- CsSc(SeO3)2 [#62]: vdW-DF-cx cell parameter a 17.545 Å, lattice constant b 5.642 Å, cell parameter along the c axis 6.870 Å; vs experiment: a = 17.48, b = 5.604, c = 6.992 Å (298 K, diffraction, on the paper's own axes)
- Sr3Cu2Sc2O5S2 [#139], with r2SCAN cell and atomic positions: LC-ωPBE calculated E_gap 8.06 eV; vs experiment: band gap 3.14 eV (undoped)
- LiGaS2 [#33]: r²SCAN ΔEf -1.19 eV atom⁻¹
- TiAu2 [#139]: HSE spin moment at the Ti site 0.80 μB